Computed values

We ran DFT (LDA) on beta-Sn₃N₄ in P6₃/m and found that its volume is 15.9 Å³/atom.
We ran DFT-PBE on AuScTe₂ in P4/mmm and found that its formation energy is -0.44 eV/atom.
We ran DFT-r2SCAN on NbGeO4 in Cmmm (remark: without LO-TO splitting) and found that its highest zone-center phonon is 790 cm-1.
When ordered InSe₀.₅S₀.₅ in Pm (ordered, space group Pm, 61% unlike pairs) is calculated with PBE+D3(BJ), the volume is 27.8 Å³/atom.
We ran DFT-PBEsol on α-quartz SiO₂ and found that its calculated smallest direct gap is 6.036 eV. In experiments on SiO2 (P42/mnm), the optical gap is 8.75 eV (single crystal, 290 K, optical absorption threshold).
When TlSbHf₂O₆ in Amm2 is calculated with MACE-MPA-0 (machine-learned potential) (remark: without LO-TO splitting), the highest zone-center phonon is 698 cm-1.
When an atomically thin sheet of MoS₂ (uniaxial strain of +1% in the sheet plane, transverse to the shortest primitive vector) is calculated with SCAN, the ionization potential is 6.15 eV.
When Cd₃SiO in Pm3̄m is calculated with DFT-PBE, the density is 6.470 g/cm³, the mean distance to the nearest neighbour is 2.495 Å, the lattice constant a is 4.608 Å and the mean distance from the Cd site to its 2 nearest neighbours is 2.304 Å.
When Fe₂Co₂PdNi₃ in Pmm2 is calculated with DFT-PBEsol, the volume is 11.2 Å³/atom.
When t-Se is calculated with DFT (LDA) (remark: doubtful: it relaxed to a cell whose proportions differ from the given one's by over 8%), the calculated band gap is 0.19 eV. Experimentally, it has a band gap of 1.74 eV (hexagonal, 300 K, direct).
When CdHgZnTe₃ in Imm2 ((001) biaxial strain, ε = +1.5%) is calculated with DFT-r2SCAN, the hole mass (harmonic mean over directions) is 0.138 m_e, the energy relative to the unstrained cell is 1.980 meV/atom and the mean in-plane stress, positive in tension is 0.657 GPa.
When an atomically thin sheet of Sb₂O₃ is calculated with PBEsol+D3(BJ), the electron affinity is 2.19 eV.
When ZnSiN₂ in P3m1 ((0001) biaxial strain, ε = +0.75%) is calculated with DFT-PBE, the energy relative to the unstrained cell is 1.348 meV/atom and the mean in-plane stress, positive in tension is 2.779 GPa.
We ran DFT-PBE on TaRuCoTi in P4mm and found that its resistivity times mean free path, ρλ (in the basal plane) is 12.31 10⁻¹⁶ Ω m².
We ran revTPSS on monoclinic Ag₃VO₄ ((001) biaxial strain, ε = +3%) and found that its calculated band gap is 0.80 eV.
We ran GW (G0W0 from PBE) on demicheleite-(Cl) (BiSCl) and found that its calculated smallest direct gap is 2.566 eV. Experiment gives BiSCl (Pnma) a band gap of 1.9 eV (powder).
We ran DFT-PBEsol on PbCaZr₂O₆ in Cmmm and found that its electron effective mass is 0.64 m_e.
We ran RPBE on Y₂Re₂AlSb in Amm2 and found that its density of states within about 0.2 eV of the Fermi level is 0.699 states/eV per atom.
When ordered Sc₀.₅Al₀.₅N in P3m1 is calculated with DFT-PBEsol (remark: without LO-TO splitting), the highest zone-center phonon is 662 cm-1.
When Sc₂Ge₂Te₅ in P3̄m1 ((0001) biaxial strain, ε = -1%) is calculated with rVV10, the electron effective mass is 0.57 m_e.
When TiBiFe2O6 in R3 (+2.4% uniaxial strain along [1-100], other dimensions held) is calculated with DFT-PBEsol (remark: not the ground state; doubtful: the result may have an error that comes from the set-up or the analysis), the longest distance from Fe to its first shell of neighbours is 2.223 Å.
When CuAgO in F-43m is calculated with SevenNet-0 (machine-learned potential) (remark: without LO-TO splitting), the highest zone-center phonon is 163 cm-1.
We ran DFT-PBE on ordered In₀.₅Al₀.₅As in Pmn2₁ (at the lattice parameters of GaAlAs₂) (remark: without LO-TO splitting) and found that its highest zone-center phonon is 391 cm-1.
We ran Tersoff (force field) on ordered Ge₀.₃Si₀.₇ in Imm2 and found that its volume is 20.8 Å³/atom.